Simulation summary

compound & space group & system & expt. & theory & remark & result \\
\hline
WC-type MoN & P-6m2 & (11-20) surface, 12.8 Å film & MoN (phase not stated): work function 5.33 eV (capacitor top electrode material) & r²SCAN & - & work function 4.33 eV \\
ZrN (zirconium(III) nitride) & P63/mmc & neutral vacant Zr site, 36-atom supercell, N-rich conditions & - & DFT-LDA & - & formation enthalpy 0.66 eV \\
Sc2TiSiO7 & Cm & (010)-oriented surface, film thickness 4.3 Å & - & rigid-ion Morse (force field) & - & E_surf 1.59 J/m² \\
Ge3C & P3m1 & (11-20) surface, 7.1 Å film & - & PBE+D3(BJ) & - & conduction band minimum below the vacuum level 4.30 eV \\
SiGe & R-3m & (11-20) surface, 6.0 Å film, hydrogen-capped & - & GGA-PBE & - & conduction band minimum below the vacuum level 3.33 eV \\
CoNiB & Ima2 & - & - & GGA-PBEsol & - & mean density of states in a window of roughly ±0.2 eV centred on E_F 1.051 states/eV per atom; maximum local spin moment 0.280 Bohr magnetons \\
orthorhombic zinc silicon nitride & Pna21 & (100)-oriented surface, film thickness 5.2 Å & - & HSE06@PBE & - & ionization potential (IP) 6.44 eV \\
fcc copper & - & (111)-oriented surface, film thickness 6.3 Å & - & PBEsol+D3 & doubtful & mean density of states in a window of roughly ±0.2 eV centred on E_F 0.295 states/eV per atom \\
CaF2 & Fm-3m & neutral F vacancy, 24-atom cell, Ca-rich & - & r2SCAN+D3(BJ)-ATM & - & formation enthalpy 0.68 eV \\
ordered CuGa0.5Al0.5O2 & C2/m & neutral H interstitial, (10-10) biaxial strain ε = +2.4%, 32-atom cell, relative to the pure elements & - & r2SCAN+rVV10 & doubtful: it includes the strain energy of another functional's geometry & formation enthalpy 0.73 eV \\
Lu2VAsO8 & I-4m2 & - & - & r2SCANh & - & computed band-gap energy 4.74 eV \\
NaLuO2 & I41/amd & (001) surface, 10.1 Å film & - & vdW-DF-C09 & - & ionization potential (IP) 4.22 eV \\
6H-germanium carbide & P63mc & - & - & GGA-PBE & - & a-axis length 3.263 Å; unit cell dimension c 16.02 Å \\
Ge2SSe & P21/m & - & - & rev-vdW-DF2 & - & hole conductivity effective mass (directional harmonic mean) 0.480 m0 \\
BiRuO3 & R3c & P substituting for O, 16.7% P & - & GGA-PBE & - & mean density of states in a window of roughly ±0.4 eV centred on E_F 0.569 states/eV per atom \\
HfNF & F-43m & (110)-oriented surface, film thickness 16.3 Å & - & PW91 & - & computed direct gap E_g,dir 3.415 eV \\
lithium niobite (LiNbO2) & - & (11-20)-oriented surface, film thickness 7.3 Å & - & DFT-LDA & - & conduction band minimum below the vacuum level 3.03 eV \\
ordered Ga0.5Al0.5As0.25Sb0.75 & R3m & neutral vacant Sb site (site 3 of 3), 32-atom supercell, elemental reference states & - & GGA-PBEsol & - & formation enthalpy 2.96 eV \\
ordered Sn0.5Ge0.5Se & Cmc21 & (110)-oriented surface, film thickness 8.3 Å & - & r²SCAN & - & E_surf 0.13 J/m² \\
La4Zr2SiO12 & R-3 & - & - & r²SCAN & - & m_e* 2.47 m0 \\
ordered Zr0.5Ti0.5Ge & Pmma & - & - & GGA-PBEsol & - & a-axis length 7.602 Å; cell length b 3.812 Å; unit cell dimension c 4.728 Å \\
ordered Sn0.2Ge0.8Se0.4Te0.6 & Cm & neutral H interstitial, 30-atom supercell, elemental reference states & - & MS2 & doubtful: it includes the strain energy of another functional's geometry & formation enthalpy 1.34 eV \\
RbF & Fm-3m & (001) surface, 10.9 Å film & - & DFT-LDA & - & ionization potential (IP) 6.06 eV \\
PdAgCuIn & P3m1 & (11-20)-oriented surface, film thickness 4.6 Å & - & GGA-PBE & - & E_surf 0.84 J/m² \\
CSi4 & P1 & - & - & GFN1-xTB (tight binding) & - & mean density of states in a window of roughly ±0.4 eV centred on E_F 0.063 states/eV per atom \\
L10 NiFe & P4/mmm & (110)-oriented surface, film thickness 8.9 Å & - & vdW-DF2 & doubtful: it includes the strain energy of another functional's geometry & E_surf 2.09 J/m² \\
ordered W0.2Mo0.8C & Amm2 & neutral antisite W on the Mo sublattice (site 2 of 2), simulation box of 30 atoms & - & GGA-PBEsol & - & mean density of states in a window of roughly ±0.4 eV centred on E_F 0.204 states/eV per atom \\
ZnHfSb2 & R3m & neutral Cu interstitial, 28-atom cell & - & GGA-PBE & doubtful & net spin magnetisation per cell 0.260 Bohr magnetons; maximum local spin moment 0.059 Bohr magnetons \\
rock-salt barium monoselenide & Fm-3m & (001)-oriented surface, film thickness 9.9 Å & BaSe (cubic, Fm-3m): electron affinity 0.95 eV (298 K) & WC & - & conduction band minimum below the vacuum level 2.38 eV \\
2H-molybdenum(IV) telluride & - & - & a = 3.52, c = 13.91 Å (single crystal, 100 K, single-crystal X-ray diffraction), density 7.7 g/cm³ (hexagonal, 298 K) & rev-vdW-DF2 & - & a-axis length 3.538 Å; unit cell dimension c 14.12 Å; density 7.617 g/cm^3; nearest-neighbor distance averaged over all atoms 2.729 Å; average spacing between neighboring layers 7.062 Å \\
RbSrCl3 & Cmcm & - & - & GGA-PBE & - & bulk modulus K 18 GPa \\
In2Ga3AlN6 & P3m1 & P substituting for N (site 6 of 6), 1 in 24 & - & r2SCAN+D3(BJ) & doubtful: it includes the strain energy of another functional's geometry & energy of substitution 1.94 eV \\